Calculated properties

1. Ba2GeI6 in P31m: r2SCAN+rVV10 calculated E_gap 2.52 eV
2. TiHfK₄O₆ in Cm, No. 8: r2SCANh calculated E_gap 5.17 eV
3. HgPb₂O₂I₂ in C2/m, No. 12: DD-r2SCANH with spin-orbit coupling calculated E_gap 2.66 eV
4. Cu2Al2Se3S in C2: HSE calculated E_gap 2.46 eV
5. CeThN2Te in P4/nmm: HSE calculated E_gap 1.44 eV
6. Rb2TlCl3 in P-3m1: HSE calculated E_gap 5.03 eV
7. InKS₂ in R3̄m, No. 166: HSE calculated E_gap 2.92 eV
8. KGaS2 in C2/c: HSE calculated E_gap 4.24 eV
9. BaHg2F6 in I4/mmm: HSE calculated E_gap 3.71 eV
10. ScSn4 in Cmcm: GGA-PBEsol calculated E_gap 0.00 eV
11. MgCaSi₂N₄ in I4̄, No. 82: HSE calculated E_gap 5.05 eV
12. Na₂N₂O₅ in C2, No. 5: GGA-PBEsol calculated E_gap 2.62 eV
13. TiSnO4 in P21212: r²SCAN calculated E_gap 2.86 eV
14. alpha-NaSbS₂: DD-r2SCANH with spin-orbit coupling calculated E_gap 1.79 eV; vs measured: band gap = 1.73 eV (monoclinic, powder, 300 K, UV-Vis diffuse reflectance)
15. NaSrSb in Pnma: GW (G0W0@r2SCAN) calculated E_gap 2.16 eV
16. NbIn₃Te₄ in I4̄3m, No. 217: r2SCAN+rVV10 calculated E_gap 1.01 eV